C$_3$H$_6$N$_8$ [P$\bar{1}$] by rVV10 => volume 8.5 Å³/atom; vs expt.: volume = 8.57 Å³/atom (150 K, diffraction)
ordered Sn$_{0.25}$Si$_{0.75}$O$_2$ [C2] by rigid-ion Morse (force field) => volume 14.8 Å³/atom
strontium magnesium gold silicide SrMg$_2$Au$_2$Si$_2$ [R$\bar{3}$m] by r²SCAN => volume 20.7 Å³/atom
C$_6$H$_{10}$Se$_6$ [C2], at a pressure of 6 GPa by r2SCAN+D4 => volume 11.4 Å³/atom
As$_4$Se$_2$S$_3$ [C2/c], -2.4% [100] uniaxial strain by PET-MAD-S 1.6+D3(BJ) (machine-learned potential) => volume 25.2 Å³/atom
intermetallic Y$_3$Pt$_2$Ni$_3$ [P$\bar{6}$2m] by PBEsol => volume 17.9 Å³/atom
intermetallic Ti$_2$Co$_5$NiAl$_4$ [I4/mmm], +1% [001] uniaxial strain by HISS (remark: doubtful: the cells may differ in a second way, such as a distortion that only some of them made, so their differences needn't come from the stated change) => volume 11.5 Å³/atom
LiCa5Cd5Sn [Imm2] by HSE06 => volume 27.1 Å³/atom
indium gallium selenide In$_5$GaSe$_6$ [Cm], +1% biaxial strain parallel to (001) by HSE06+D3 => volume 29.6 Å³/atom
Rb$_4$HClBr$_2$ [P2/m] by PET-OMAD-S (machine-learned potential) => volume 35.8 Å³/atom
intermetallic MnFe [Pm$\bar{3}$m] by PBEsol => volume 10.7 Å³/atom
V$_3$CP [Cmcm], -0.5% biaxial strain parallel to (001) by PET-OMat-S (machine-learned potential) => volume 11.3 Å³/atom
intermetallic Ca$_4$Ni$_4$Al [C2/m], +1.5% biaxial strain parallel to (010) by SevenNet-0 (machine-learned potential) => volume 21.0 Å³/atom
SrCrPO$_2$ [P4/mmm], at a pressure of 4 GPa by MS2 => volume 13.6 Å³/atom
intermetallic Pt$_4$Pd$_5$ [I4/mmm] by r²SCAN => volume 15.3 Å³/atom
LiCo$_2$IO$_6$ [R3], +1.5% biaxial strain parallel to (10$\bar{1}$0) by r²SCAN => volume 10.0 Å³/atom
lithium copper gallium telluride LiCuGa$_2$Te$_4$ [I$\bar{4}$2m] by PET-OMat-S (machine-learned potential) => volume 29.1 Å³/atom
Ga3AlAs3Sb [R3m], +1.2% biaxial strain in the (0001) plane by r²SCAN => volume 24.7 Å³/atom
NiBeZn2S4 [I-42m] by PBEsol => volume 17.2 Å³/atom
CoNiV4Se8 [P-1], at 15 GPa by PBEsol => volume 14.6 Å³/atom
Ta2Co2GeSi [Pmc21] by MACE-MPA-0 (machine-learned potential) => volume 13.7 Å³/atom
MnF3 [Pm-3m], spins alternating (001) planes by PBEsol => volume 14.1 Å³/atom; vs expt.: MnF3 (C2/c): volume = 12.55 Å³/atom (diffraction)
intermetallic Ir$_3$Fe$_3$Pd [Cmcm] by r²SCAN => volume 13.6 Å³/atom
Cs2CuAuI6 [I4/mmm] by PBEsol => volume 38.4 Å³/atom
Cu$_3$AsS$_4$ [P$\bar{4}$3m], -1.6% biaxial strain parallel to (001) by BEEF-vdW => volume 19.0 Å³/atom; vs expt.: unstrained Cu3AsS4 (Pmn21): volume = 18.27 Å³/atom (diffraction)
zinc scandium aluminum oxide Zn$_2$Sc$_3$AlO$_8$ [R$\bar{3}$m] by SevenNet-l3i5+D3(BJ) (machine-learned potential) => volume 11.3 Å³/atom
UHg2 [P6/mmm], +1.2% biaxial strain in the (0001) plane by r²SCAN => volume 23.5 Å³/atom; vs expt.: unstrained UHg2 (P6/mmm): volume = 23.00 Å³/atom (diffraction)
BaScCoO6 [P312] by PBEsol => volume 14.6 Å³/atom
Fe1 Na1 P2 Ru1 [F222], F222 ordering by r²SCAN => volume 14.5 Å³/atom
Be$_2$Zn$_3$S$_3$Te$_2$ [R3m] by r2SCAN+rVV10 => volume 20.7 Å³/atom
ordered Rb$_{1.5}$Na$_{0.5}$S [P$\bar{4}$m2] by r²SCAN => volume 35.6 Å³/atom
intermetallic Ba$_2$NiAl [R3m] by SOGGA => volume 34.4 Å³/atom